Computed values

formula  symmetry  case  measured  theory  mean atomic volume [Å3/atom]
ScZrCuZn  P4mm  -  -  DFT-PBEsol  17.2
trigonal Al2AsGaP2  P3m1, trigonal  -  -  DFT-PBEsol  21.1
trigonal Ge8PbSi3  P3m1, trigonal  -  -  HSEsol  22.8
cubic intermetallic Mg4Au4Al3Ga  P-43m, cubic  -  -  PET-OMAD-S (machine-learned potential)  19.7
orthorhombic intermetallic RuGa2  Fddd, orthorhombic  at 6 GPa  -  DFT (LDA)  13.3
tetragonal K4Na4OSSe2  I4mm, tetragonal  -  -  DFT-HSE06  25.9
columbite-type O2Sn  -  +2.4% biaxial strain in the (001) plane  unstrained O2Sn (P42/mnm): volume 11.92 Å³/atom (diffraction)  DFT-PBEsol  12.3
rhombohedral Na2O6TeTi  R3, rhombohedral  -1.6% biaxial strain in the (0001) plane  -  DFT-HSE06  12.1
rhombohedral vanadium niobium molybdenum phosphide VNbMoP3  R3, rhombohedral  +1.6% biaxial strain in the (0001) plane  -  DFT-PBEsol  14.5
Sc2Si3  Imm2  -  -  DFT-r2SCAN  18.2
L10 FePt  P4/mmm  +3% uniaxial strain along [100]  unstrained FePt (P4/mmm): volume 13.70 Å³/atom (diffraction)  r2SCAN-L  14.2
V3Re5  P4/mmm  -  -  DFT-r2SCAN  14.0
CrSe2  Cmcm  -  -  DFT (LDA)  18.3
monoclinic Si  C2/m, monoclinic  -  Si (Fd-3m): volume 20.02 Å³/atom (298 K, diffraction)  DFT-r2SCAN  21.0
TaPt4  I4/m  -  -  MS0  15.1
orthorhombic ordered Ba0.5Sr0.25Ca0.25  Cmmm, orthorhombic  -  -  AM05  50.1
trigonal intermetallic Ta2W3Mo4  P-3m1, trigonal  -  -  MACE-MPA-0 (machine-learned potential)  16.3
monoclinic As2Be2GeP2Sn  C2, monoclinic  -  -  DFT-PBEsol  19.5
tetragonal intermetallic Ti6Nb4CoPd  I4/mmm, tetragonal  +1% biaxial strain in the (110) plane  -  DFT-PBEsol  15.9
tetragonal intermetallic RhAl  P4_2/mmc, tetragonal  -  -  DFT-HSE06  13.9
tetragonal hafnium vanadium germanide HfVGe  P4/nmm, tetragonal  -  -  vdW-DF2  17.5
trigonal ordered Sn0.25Si0.75  P3m1, trigonal  at 2 GPa  -  DFT-PBEsol  22.6
trigonal NbPt3S6Se2  P3m1, trigonal  -  -  HSE06+D3(BJ)  18.3
rhombohedral sodium strontium tin bromide Na2SrSnBr6  R3, rhombohedral  -  -  r2SCAN+rVV10+SOC  32.3